- Ag₂HgSiSeS₃ (Pmn2₁, orthorhombic): DFT-HSE06 calculated band gap 1.4 eV
- chalcopyrite CaGeN₂: GW (G₀W₀@HSE06) calculated band gap 4.6 eV
- MgGa₂GeN₄ (I-42m, tetragonal): GW (G₀W₀@HSE06) calculated band gap 4.1 eV
- Mg2NbN3 (C2/m): DFT-HSE06 calculated band gap 1.8 eV
- La3Si2 (P4/mbm): DFT-r2SCAN calculated band gap 0.0 eV
- CuMnTeO₆ (P4₂nm, tetragonal): DFT-HSE06 calculated band gap 1.1 eV
- gallium tin sulfide Ga₄SnS₇ (Pmn2₁, orthorhombic): DFT-HSE06 calculated band gap 3.4 eV; vs experiment: Ga4SnS7 (monoclinic, Pc): band gap 3.1 eV
- CdSnGeAsP (P1, triclinic): r²SCAN+rVV10 (remark: without spin-orbit coupling) calculated band gap 0.0 eV
- copper iron oxide CuFeO₃ (R-3, rhombohedral): DFT-HSE06 calculated band gap 1.8 eV
- antiperovskite Nd3SnN (Pm-3m): DFT-r2SCAN (remark: 4f levels left out) calculated band gap 0.0 eV
- Y2MnFeO6 (P21/c): DFT-HSE06 calculated band gap 1.7 eV
- La₃N₂Cl₃ (Cmmm, orthorhombic): r²SCAN+rVV10 calculated band gap 2.4 eV
- Sr2Sn (Pnma): HSEsol calculated band gap 0.5 eV
- ludwigite-type Cu₂FeO₂(BO₃): DFT-HSE06 calculated band gap 3.1 eV
- iridium silicide Ir₃Si (I4/mcm, tetragonal): DFT-HSE06 calculated band gap 0.0 eV
- FeBi2 (I4/mcm): DFT-r2SCAN calculated band gap 0.0 eV
- pyrochlore In₂Ru₂O₇: DFT-r2SCAN calculated band gap 0.2 eV
- PbMgGa2N4 (I-42m): r²SCANh calculated band gap 1.5 eV
- gadolinium nickel telluride Gd₆NiTe₂ (P-62m, hexagonal): DFT-HSE06 calculated band gap 0.0 eV
- orthorhombic magnesium tin nitride: DFT-HSE06 calculated band gap 2.3 eV; vs experiment: MgSnN2 (alloy, Fm-3m): band gap 2.3 eV
- MnPd3Cu4 (R-3m): DFT-r2SCAN calculated band gap 0.0 eV
- bismuth magnesium tin oxide Bi₂MgSnO₆ (R3, rhombohedral): DFT-HSE06 calculated band gap 4.2 eV
- barium indium aluminum telluride BaInAlTe₄ (P4/nbm, tetragonal): DFT-HSE06 calculated band gap 1.7 eV
- Lu-Co compound LuCo₂ (Fd-3m, cubic): DFT (LDA) calculated band gap 0.0 eV; vs experiment: band gap 0 eV (a metal, no gap)
- orthorhombic perovskite strontium zirconate (Pnma, orthorhombic): G0W0 with spin-orbit coupling calculated band gap 5.9 eV
- orthorhombic yttrium orthoaluminate: DFT-HSE06 calculated band gap 7.4 eV
- calcium niobium oxide Ca₆NbO₈ (Fm-3m, cubic): DFT-HSE06 calculated band gap 1.3 eV
- In₄SeS₅ (Imma, orthorhombic): r²SCANh calculated band gap 1.5 eV
- potassium zinc telluride K₂ZnTe₂ (P-4m2, tetragonal): DFT-HSE06 calculated band gap 1.5 eV; vs experiment: K2ZnTe2 (Ibam): band gap 3.0 eV (powder, optical)
- BeGeAs₂ (I-42d, tetragonal): DD-r²SCANH with spin-orbit coupling calculated band gap 1.2 eV
- LaAgZnAs2 (P21/m): DFT-HSE06 calculated band gap 0.7 eV
- V6O13 (P-1): DFT-HSE06 calculated band gap 1.9 eV; vs experiment: V6O13 (phase not stated): band gap 0.12 eV (100 K, insulating phase, approximate, angle-integrated photoemission gap, soft X-ray photoemission)